Calculated properties

Within SevenNet-0 (machine-learned potential), ordered Al$_{0.5}$Ga$_{0.5}$In$_3$N$_3$P (space group #8) is found to have a bulk modulus of 92 GPa.
FePt$_3$Ni$_4$ (space group #71) was studied in EAM (force field), where its bulk modulus equals 202 GPa.
Within r2SCAN, Mg$_5$CuNi$_2$O$_8$ (space group #123) (remark: doubtful) is found to have a bulk modulus of 183 GPa.
Within Hartree-Fock, potassium bifluoride (KHF$_2$) (space group #194) (in the TlHF$_2$ lattice) is found to have a bulk modulus of 5 GPa. As measured, unstrained KHF2 (I4/mcm) has a bulk modulus of 25.1 GPa (powder).
C18H14N2O2Se2 (space group P21/c) was studied in SevenNet-0+D3(BJ) (machine-learned potential), where its bulk modulus equals 18 GPa.
ZnCdVN3 (space group Cm) was studied in SevenNet-0+D3(BJ) (machine-learned potential), where its bulk modulus equals 129 GPa.
Within PET-OMAD-S (machine-learned potential), PbCd$_2$S$_3$ (space group #15) is found to have a bulk modulus of 64 GPa.
CsNa$_2$AgO$_2$ (space group #139) was studied in MACE-MPA-0 (machine-learned potential), where its bulk modulus equals 31 GPa.
Within PBEsol+D3, BaMgSbH (space group #129) is found to have a bulk modulus of 37 GPa.
Within PET-OMat-S (machine-learned potential), Sc4FeIr (space group P4/mmm) is found to have a bulk modulus of 72 GPa.
Within PBEsol, VSiO$_2$ (space group #166) is found to have a bulk modulus of 201 GPa.
TiPt4Cu (space group F-43m) (on the lattice of TiCo4Cu) was studied in MACE-MPA-0 (machine-learned potential), where its bulk modulus equals 809 GPa.
Within MACE-MPA-0 (machine-learned potential), α-tungsten carbide is found to have a bulk modulus of 496 GPa. Experimentally, it has a bulk modulus of 383.8 GPa (polycrystal, ultrasonic velocities to 14 GPa).
Within PBEsol, TaNbS$_5$ (space group #129) is found to have a bulk modulus of 48 GPa.
Within MACE-MPA-0 (machine-learned potential), AuPt$_5$ (space group #12) (under 16 GPa pressure) is found to have a bulk modulus of 306 GPa.
VSi$_2$C$_3$ (space group #8) was studied in SevenNet-l3i5 (machine-learned potential), where its bulk modulus equals 211 GPa.